Computed values

At the r2SCAN meta-GGA level, delafossite TaAgN₂ shows a calculated band gap of 1.18 eV.

According to r2SCAN meta-GGA, the lutetium gold silicide LuAuSi (space group #216) has a volume of 21.1 Å³ per atom. As measured, LuAuSi (P-6m2) has a volume of 18.79 Å³/atom (diffraction).

At the r2SCAN meta-GGA level, the calcium cobalt nickel boride CaCo₂Ni₂B₄ (space group #105) (treated as non-magnetic) shows a density of 6.12 g/cm³, a cohesive energy of 5.37 eV/atom and a states at Fermi level of 0.459 per eV per atom.

At the r2SCAN meta-GGA level, the (011) surface plane of intermetallic YPd₂ (space group #74) shows a work function of 4.19 eV.

At the DFT (PBE) level, the lithium thallium antimonide Li₂TlSb (space group #225) shows a calculated least direct gap of 0.26 eV.

At the r2SCAN meta-GGA level, EuLa₃O₄Se₂ (space group #156) shows a formation energy of -3.23 eV per atom.

At the r2SCAN+rVV10 level, the potassium rhodium telluride K₂RhTe₂ (space group #71) (remark: the magnetic order is undecided) shows a net magnetic moment of 0.20 μB per atom.

At the DFT (PBE) level, the potassium lead oxide K₂Pb₂O₃ (space group #199) shows a volume of 22.9 Å³ per atom. As measured, K2Pb2O3 (I213) has a volume of 21.31 Å³/atom (diffraction).

According to r2SCAN, of the electrons alone, Se₂O₂Cl₆ (space group #2) has a refractive index of 1.763 and a birefringence of 0.296.

According to r2SCAN meta-GGA, intermetallic Li₉Sm₃Tl₄ (space group #5) has a formation energy of -0.27 eV per atom.

According to HSE06 hybrid DFT, RbNaHgCl4 (space group P21) has a calculated band gap of 3.79 eV.

According to HSE06 hybrid DFT, TlCdBr3 (space group Pnma) has a calculated least direct gap of 3.73 eV.

According to r2SCAN meta-GGA, LaAu (space group Pnma) has a formation energy of -0.90 eV per atom.

According to r2SCAN+U, Li₄Fe₅P₆O₂₄ (space group #1) has a calculated least direct gap of 1.92 eV.

At the r2SCAN meta-GGA level, the samarium oxide Sm₂O₃ (space group #167) shows a formation energy of -3.68 eV per atom. In the lab, Sm2O3 (phase not stated) shows a formation enthalpy of -1818 kJ/mol.

At the r2SCAN+U level, the zinc nickel fluoride ZnNiF₅ (space group #15) shows a volume of 11.6 Å³ per atom.